First-principles data

| Crystal | Space group | System | observed | Theory | Remark | Highest Γ-point phonon frequency [cm⁻¹] |
|---|---|---|---|---|---|---|
| Zn2In3AlO8 | R-3m | - | - | SevenNet-0 (machine-learned potential) | without LO-TO splitting | 594 |
| Sc2InGaO6 | P-3m1 | (0001)-plane biaxial strain: -2% | - | PBEsol | without LO-TO splitting | 724 |
| SrAgSi3 | I4mm | - | - | PET-MAD-S 1.6 (machine-learned potential) | without LO-TO splitting | 350 |
| HfZr2SiO8 | I-4 | - | - | MACE-MPA-0+D3(BJ) (machine-learned potential) | without LO-TO splitting | 783 |
| PdPtTe2 | P-3m1 | - | - | PBE | without LO-TO splitting | 150 |
| Ga3P2As | P3m1 | +1.5% uniaxial strain along [0001] | - | GFN1-xTB (tight binding) | without LO-TO splitting | 317 |
| NaCl-type cesium iodide | - | (001)-plane biaxial strain: -3% | unstrained CsI (Pm-3m): highest zone-centre phonon 63.71 cm⁻¹ (measured phonon dispersion) | LAK | without LO-TO splitting | 86 |
| Zn5Se2Te3 | Cm | - | - | MACE-MPA-0+D3(BJ) (machine-learned potential) | without LO-TO splitting | 217 |